Calculations on MoP2 (molybdenum diphosphide) [C2/m] (biaxially strained by -3% in the (001) plane) with DFT (PBEsol) yield a theoretical energy band gap of 0.0 eV. In experiments on unstrained MoP2 (orthorhombic Cmc21), the band gap is 0 eV (metallic, no gap). Calculations on AuLaO3 [Ama2] with r2SCAN meta-GGA yield a lowest optical phonon frequency at Γ (imaginary shown as negative) of 93.72 cm-1.